DFT results

| Formula | Space group | System | measured | Functional | Average volume per atom [Å^3/atom] |
|---|---|---|---|---|---|
| Li2MnF5 | P-1 | - | Li2MnF5 (C2/c): volume 10.62 Å³/atom (diffraction) | r2SCAN+rVV10 | 10 |
| Mg4V2O9 | P-1 | no spin | - | r²SCAN | 10 |
| KC8Br | Pmmm | - | - | r2SCAN+rVV10 | 14 |
| GaPO4 | C2 | - | GaPO4 (P3121): volume 12.74 Å³/atom (293 K, diffraction) | r²SCAN | 17 |
| Cs3CuO2 | P42/mnm | - | - | r²SCAN | 28 |
| Nb5ZnSi2 | I4/mcm | - | - | r²SCAN | 16 |
| La3Cu3Sb4 | I-43d | - | - | r²SCAN | 24 |
| PaRuH3 | Cmcm | - | - | r²SCAN | 10 |
| PbHSI | C2/m | - | - | optB86b-vdW | 26 |
| aragonite CaCO3 | Pnma | - | volume 12.53 Å³/atom (diffraction) | GGA-PBE | 12 |
| Sr2MgPoO6 | R3 | - | - | r²SCAN | 15 |
| LiFe3O5 | P21 | - | - | r²SCAN | 13 |
| CsLiCd3Te4 | R3m | - | - | r²SCAN | 35 |
| Lu3ScO6 | R-3 | - | - | GGA-PBEsol | 13 |
| Y2Ni17 | C2/m | - | - | GGA-PBE | 13 |
| RbTaO3 | Pm-3m | - | RbTaO3 (C2/m): volume 16.53 Å³/atom (diffraction) | r2SCANh | 13 |
| Ca2Fe2O5 | Pmm2 | - | Ca2Fe2O5 (Pnma): volume 12.40 Å³/atom (diffraction) | r2SCAN+U | 12 |
| FeScF6 | R-3 | - | - | r2SCAN+U | 14 |
| K2WF7 | C2221 | - | - | r2SCAN+U | 19 |
| Li6Mo2O9 | R-3m | - | - | r²SCAN | 13 |
| Cs3NbO2(O2)2 | P-42m | - | - | r²SCAN | 22 |
| Sn3(PO4)F3 | R3 | - | volume 17.34 Å³/atom (diffraction) | GGA-PBE | 19 |
| Ra2AcBiO6 | R-3 | - | - | r2SCANh | 18 |
| Eu2Pt2In | C2/c | - | - | r²SCAN | 24 |